We ran r2SCAN on Ti3MoC3N (No. 38) and found that its electronic density of states near the Fermi level (within about 0.2 eV) is 0.363 states/eV per atom. When LuAu2Si2 (No. 139) is calculated with PBEsol, the electronic density of states near the Fermi level (within about 0.2 eV) is 0.223 states/eV per atom. We ran LAK on L12 Mn3Ge (uniaxial strain ε = -2.4% along [001]) and found that its electronic density of states near the Fermi level (within about 0.2 eV) is 0.944 states/eV per atom, its average vF is 3.804 10⁵ m/s, its spin polarization around the Fermi energy is -60.99 % and its maximum atom-resolved spin moment is 3.920 Bohr magnetons. When unstrained Mn3Ge (Pm-3m) is measured, the ordered moment is 0.87 μB (powder, for Mn, saturation magnetisation per Mn). When CuSn4 (No. 68) (uniaxial strain ε = -1% along [010]) is calculated with r2SCAN, the electronic density of states near the Fermi level (within about 0.2 eV) is 0.395 states/eV per atom and the uniaxial stress (tension positive) is -0.972 GPa. When PdAlTe4 (C2/m) (-2.4% biaxial strain in the (001) plane) is calculated with HSE06, the electronic density of states near the Fermi level (within about 0.2 eV) is 0.315 states/eV per atom. We ran HSE06 on Ga5PBi3Sb (No. 160) and found that its electronic density of states near the Fermi level (within about 0.2 eV) is 0.043 states/eV per atom. When Mn2Bi (No. 129) is calculated with r2SCAN (remark: not the ground state), the electronic density of states near the Fermi level (within about 0.2 eV) is 0.718 states/eV per atom, the spin polarization around the Fermi energy is -46.59 % and the maximum atom-resolved spin moment is 4.167 Bohr magnetons. When MoRh (No. 65) (fixed VRh cell) is calculated with HSE06, the electronic density of states near the Fermi level (within about 0.2 eV) is 0.591 states/eV per atom and the average vF is 4.454 10⁵ m/s. When Mo2Ru3Ni (No. 187) (strained +6.75% in shear between [11-20] and [1-100]) is calculated with HISS, the electronic density of states near the Fermi level (within about 0.2 eV) is 0.596 states/eV per atom, the spin polarization around the Fermi energy is -3.76 % and the maximum atom-resolved spin moment is 0.973 Bohr magnetons. When SnAs3 (Pmm2) is calculated with PBEsol, the electronic density of states near the Fermi level (within about 0.2 eV) is 0.479 states/eV per atom. We ran BEEF-vdW on AuInO2 (R-3m) and found that its electronic density of states near the Fermi level (within about 0.2 eV) is 0.209 states/eV per atom and its average vF is 1.717 10⁵ m/s. We ran HSE06 on TaSi2C3 (No. 44) and found that its electronic density of states near the Fermi level (within about 0.2 eV) is 0.237 states/eV per atom, its arithmetic mean of the Voigt and Reuss shear moduli is 100.4 GPa, its E_Hill is 261.8 GPa, its νH is 0.303, its longitudinal sound speed in the polycrystalline material is 7.346 km s⁻¹ and its transverse acoustic velocity vT in polycrystalline form is 3.903 km s⁻¹. When Hf2CS MAX phase is calculated with HSE06, the electronic density of states near the Fermi level (within about 0.2 eV) is 0.157 states/eV per atom. We ran HSE06 on rock-salt zirconium mononitride (No. 225) (uniaxially strained by +2.4% along [001], zero transverse strain) and found that its electronic density of states near the Fermi level (within about 0.2 eV) is 0.287 states/eV per atom, its average vF is 11.59 10⁵ m/s, its E_strained − E_unstrained is 11.86 meV atom⁻¹ and its uniaxial stress (tension positive) is 12.26 GPa. We ran SOGGA11 on Mo2In3Sb (No. 42) and found that its electronic density of states near the Fermi level (within about 0.2 eV) is 0.523 states/eV per atom. We ran PBEsol on ScZrN2 (No. 123) (uniaxial strain ε = -1.5% along [110]) and found that its electronic density of states near the Fermi level (within about 0.2 eV) is 0.215 states/eV per atom, its average vF is 8.930 10⁵ m/s, its E_strained − E_unstrained is 4.148 meV atom⁻¹ and its uniaxial stress (tension positive) is -7.891 GPa.